First-principles data

With PBE+D3(BJ), we obtain for W<sub>4</sub>SSe<sub>7</sub> in P3m1 an electron effective mass m* of 0.50 m0. With revTPSS, we obtain for PbHg<sub>2</sub>Zn<sub>2</sub>S<sub>5</sub> in Imm2 (on the lattice of CdHg2Zn2S5) a hole effective mass (harmonic mean over directions) of 4.826 m0. Calculations on ScZn<sub>2</sub>S<sub>3</sub>F in P-6m2 with GGA-PBE (remark: doubtful: it includes the strain energy of another functional's geometry) yield a formation energy per atom of -1.38 eV per atom. Calculations on RhCo in Pm-3m with r2SCAN meta-GGA (remark: doubtful: it includes the strain energy of another functional's geometry) yield an E − E(Pm) of -58.69 meV atom⁻¹. Calculations on Cs4NaLiSb2Cl12 in I4/mmm (-3% uniaxial strain along [001]) with GGA-PBEsol yield an average transverse strain of 0.777 %. Experimentally, unstrained LiNbO2 (P63/mmc) has a volume of 9.66 Å³/atom (diffraction). With CHGNet 0.3.0 (machine-learned potential), we obtain for LiNbO2 in P63/mmc (-1.2% uniaxial strain along [0001]) an atomic volume of 9.9 Å³/atom. With GGA-PBEsol, we obtain for AgInOS in P3m1 (at 2 GPa) a near-Fermi-level density of states (DOS, window half-width ≈ 0.2 eV) of 0.397 states/eV per atom and a Fermi velocity averaged over the Fermi surface of 2.930 10⁵ m/s. When TiCu (P4/nmm) is measured, a = 3.108, c = 5.887 Å (γ, tetragonal). When TiCu (amorphous) is measured, the density is 6.25 g/cm³. With DFT-LDA, we obtain for TiCu in P4/nmm a unit cell dimension a of 3.043 angstrom, a c of 5.780 angstrom, a density ρ of 6.915 g/cm3, a mean nearest-neighbor separation of 2.536 angstrom, a shortest Cu–X distance (X in the first shell) of 2.495 angstrom and a maximum first-shell Cu–neighbour separation r<sub>max</sub> of 2.683 angstrom. Calculations on HfWO5 in Pmn21 with r2SCAN meta-GGA yield an atomic volume of 14.2 Å³/atom. With PET-OMat-S (machine-learned potential), we obtain for LiMnAs in P4/nmm (+1% uniaxial strain along [110]) an energy relative to the unstrained structure of 0.676 meV atom⁻¹ and a uniaxial stress (+ tensile, − compressive) of 1.416 GPa. Calculations on Sr<sub>2</sub>TiPbO<sub>6</sub> in P4/mmm with GGA-PBE yield a density ρ of 6.247 g/cm3, a mean nearest-neighbor separation of 2.165 angstrom, a unit cell dimension a of 4.129 angstrom, a c of 8.207 angstrom and a mean Pb-site bond distance (CN = 6) of 2.109 angstrom. With PBEsol+D3, we obtain for Ba3AsPO8 in R3m an electron effective mass m* of 0.50 m0.